At the r2SCAN+rVV10 level, V4ZrS10 (P-3m1) (-2% biaxial strain in the (0001) plane) shows a calculated band gap of 0.00 eV. According to M06-SX, AlGaBAs3 (Cm) has a calculated direct band gap of 1.844 eV. At the PBEsol level, BaGe2 (P6/mmm) shows a density of electronic states g(E) within roughly 0.2 eV on either side of the Fermi level of 0.465 states/eV per atom. At the r2SCAN level, Cu3Hg5 (P4/mmm) shows a formation energy of 0.20 eV per atom. According to SevenNet-l3i5 (machine-learned potential), Ag6PNbS8 (P-4m2) has a V/N of 30.6 A^3/atom. At the HSE06 level, Bi4Se3Te3 (R3m) (on the lattice of Bi4S3Te3) shows a calculated direct band gap of 0.480 eV. At the SevenNet-l3i5 (machine-learned potential) level, CuAu3 (Pmmn) ((001) biaxial strain, ε = -0.8%) shows a V/N of 16.7 A^3/atom. As measured, unstrained CuAu3 (Pm-3m) has a volume of 17.07 Å³/atom (diffraction). According to vdW-DF-cx, VNi2Al (P4/mmm) has a density of electronic states g(E) within roughly 0.2 eV on either side of the Fermi level of 0.927 states/eV per atom and an average Fermi velocity of 3.219 10⁵ m/s. At the PBEsol level, PtPdNb10 (C2/m) shows a V/N of 17.0 A^3/atom. According to rigid-ion Morse (force field), fluorite-type SnO2 (Fm-3m) has a V/N of 10.9 A^3/atom. In the lab, SnO2 (P42/mnm) shows a volume of 11.91 Å³/atom (diffraction). At the rev-vdW-DF2 level, Zr3S2Se2Te2 (P3m1) shows a density of electronic states g(E) within roughly 0.2 eV on either side of the Fermi level of 0.490 states/eV per atom. At the BEEF-vdW level, Ga5CoSc (P4/mmm) shows a V/N of 16.4 A^3/atom. At the r2SCAN level, Ti2AlAuO6 (P4/mmm) (under 12 GPa) (remark: doubtful: the average over energy may be far from the value at the Fermi level itself, and can even change the other way) shows a density of electronic states g(E) within roughly 0.2 eV on either side of the Fermi level of 0.165 states/eV per atom. According to r2SCAN, Ti2PbSr3O9 (P-3m1) has a photon energy at which the absorption coefficient reaches 10 μm⁻¹ of 3.594 eV, a R at 589 nm of 16.76 %, a 589 nm refractive index of 2.386, a 589 nm extinction coefficient of 0.000, a 193 nm refractive index of 1.966 and a 193 nm extinction coefficient of 1.120. At the PBEsol+D3(BJ) level, Ga5H9 (I4mm) (under 1 GPa) shows a calculated direct band gap of 2.300 eV. At the r2SCAN level, BiInCuNi3 (P-6m2) shows a V/N of 14.8 A^3/atom. According to PBEsol+SOC, CuMo2Al3 (P4/mmm) has a V/N of 14.6 A^3/atom. At the mBEEF level, Sn3Si3N8 (C2) (+0.5% uniaxial strain along [001]) shows a calculated direct band gap of 1.902 eV. According to r2SCAN, ZnHg2Mg2Te5 (I-4m2) has a calculated band gap of 0.89 eV. According to r2SCAN+rVV10, Ga7P2As3Sb2 (Cm) (at 2 GPa) has a calculated direct band gap of 0.700 eV. At the vdW-DF-C09 level, CrPSe4 (C2/m) shows a total magnetic moment per atom of 0.40 μB/atom. According to r2SCAN, Ba2PbMoO6 (I4/m) (remark: doubtful) has a me* of 2.16 mₑ. According to M08-SO, POF (P21) has a calculated direct band gap of 8.174 eV. According to PBEsol+SOC, Zn7Pt (Fm-3m) ((110) biaxial strain, ε = +1.5%) has a density of electronic states g(E) within roughly 0.2 eV on either side of the Fermi level of 0.255 states/eV per atom. At the HSE06+D3(BJ) level, V3TeSe5 (Cm) shows a calculated band gap of 0.00 eV. At the r2SCAN level, Rh3Ag2Cu2 (I4mm) shows a V/N of 14.2 A^3/atom. According to MS-B86bl, VMnFeGa (F-43m) (remark: doubtful) has a calculated band gap of 0.00 eV. At the PET-MAD-S 1.6+D3(BJ) (machine-learned potential) level, PdNa2I6 (R-3) shows a minimum optical phonon frequency ω_min at the Γ point (imaginary modes negative) of 40.34 cm^-1. According to LDA, Al5LiIr6 (Cmmm) (uniaxial ε_[001] = +1.5%, ε⊥ = 0) has a density of electronic states g(E) within roughly 0.4 eV on either side of the Fermi level of 0.211 states/eV per atom. According to LDA, CoFeB2 (Amm2) has a density of electronic states g(E) within roughly 0.2 eV on either side of the Fermi level of 0.730 states/eV per atom, an average Fermi velocity of 1.901 10⁵ m/s, a spin polarization near the Fermi level of -25.08 % and a maximum local spin moment of 0.670 μ_B. According to PET-OMat-S (machine-learned potential), Mg2C3 (Pnnm) (at 12 GPa) has a V/N of 11.5 A^3/atom. At the r2SCAN level, TaPbNO2 (Imma) (in the BaTaNO2 lattice) (remark: doubtful) shows a me* of 0.43 mₑ.